First-principles data

Task: estimate the sX-LDA result for Pt₃Se₈ (R-3, rhombohedral).
Answer: near-Fermi-level density of states (DOS, window half-width ≈ 0.4 eV) 0.395 states/eV per atom

Q: What does r²SCAN give for Zr₃N₂ (R-3c, rhombohedral)?
A: The resistivity ρ at 300 K is 44 micro-ohm cm.

Q: What does rSCAN give for LaLiS₂ (R3m, rhombohedral)?
A: The average volume per atom is 25 Å³ per atom.

Task: estimate the PBE0 result for MgZn3O4 (P3m1) (+0.75% uniaxial strain along [0001]).
Answer: calculated VBM–CBM gap 3.6 eV
In the lab, Mg0.25Zn0.75O (alloy, wurtzite, P63mc) shows a band gap of 3.8 eV (film, 300 K, optical absorption).

Q: What does PBEsol0 give for CaSrRbO₆I (R3, rhombohedral)?
A: The calculated minimum direct band gap is 5.837 eV.

Task: estimate the r²SCAN result for In3AsS3 (Cm) (+4.5% uniaxial strain along [001]).
Answer: average volume per atom 29 Å³ per atom

Task: estimate the HSE06+D3(BJ) result for Pt₂TaSSe₅ (P3m1, trigonal) (+0.8% equibiaxial strain in (0001)).
Answer: average volume per atom 20 Å³ per atom

Q: What does r²SCAN give for GaAl₄N₄As (Imm2, orthorhombic)?
A: The formation energy from the elements is -1.0 eV/atom.

Q: What does DSH give for MgZnO2 (I41/amd)?
A: The calculated minimum direct band gap is 5.822 eV.
Measurements on MgZnO2 (alloy, P63mc) find a band gap of 4.5 eV (film).

Task: estimate the PET-OMat-S (machine-learned potential) result for Rb₂CsP (Fm-3m, cubic).
Answer: G_H 4.86 GPa, modulus of elasticity (Hill average) 12.96 GPa, elastic stiffness c11 17.14 GPa, elastic stiffness c12 10.73 GPa, elastic stiffness c44 6.43 GPa and Voigt-Reuss-Hill Poisson ratio ν_VRH 0.332

Q: What does PBEsol+DMFT give for ordered Hf₀.₅Ti₀.₅Au (P4mm, tetragonal)?
A: The maximum dynamically screened moment of a d shell in the paramagnetic state is 0.125 μB, the largest instantaneous d-shell magnetic moment is 1.647 μB and the effective mass enhancement is 1.091.

Q: What does r²SCAN give for monoclinic TaBiBa₂O₆ (remark: without LO-TO splitting)?
A: The highest-frequency Γ mode without LO–TO splitting is 774 cm⁻¹.